LDA gives 1T-TiSe2 (P-3m1) a V/N of 20.3 A^3/atom. Experiment gives it a volume of 21.80 Å³/atom (diffraction). PET-OMat-S (machine-learned potential) gives monoclinic Zn3SSeTe (Cm) an enthalpy of formation of -0.64 eV per atom. PET-MAD-S 1.6 (machine-learned potential) gives TiTa2VC2 (Pm) an arithmetic mean of the Voigt and Reuss shear moduli of 110.7 GPa, a Young's modulus (Voigt–Reuss–Hill average) of 282.3 GPa, a VRH Poisson's ratio of 0.276, a polycrystalline P-wave velocity of 5.853 km s⁻¹, a transverse elastic wave velocity in the polycrystal of 3.257 km s⁻¹ and a Debye characteristic temperature from elastic data of 460.9 K. LDA gives a sheet of InS an E_vac − E_CBM of 4.92 eV. PBEsol gives rhombohedral Ca3La3Pb2 (R-3m) (1/1 superlattice) a calculated band-gap energy of 0.00 eV. PBEsol predicts that trigonal Li2CuHgSb2 (P3m1) (2/2 superlattice) has an enthalpy of formation of -0.29 eV per atom. MACE-MPA-0 (machine-learned potential) gives Co2Ni2SiGe3 (Pm) (1 + 1 superlattice) a Debye characteristic temperature from elastic data of 418.9 K. MACE-MPA-0 (machine-learned potential) predicts that orthorhombic NbCoPtAl (Pmmm) has a B0 of 198 GPa. HSE06 predicts that tetragonal Th2N2BrCl (P4mm) (1/1 superlattice) has a calculated band-gap energy of 3.72 eV. PBEsol+SOC predicts that tetragonal AlAg (P4/mmm) (1/1 superlattice) has an electronic DOS in a window of about ±0.4 eV centered on the Fermi energy of 0.371 states/eV per atom. PBE predicts that rhombohedral Li4GaBSb2 (R-3m) (1/1 superlattice) has a V/N of 17.3 A^3/atom. PBE gives Hg2SeS (P3m1) an enthalpy of formation of -0.15 eV per atom.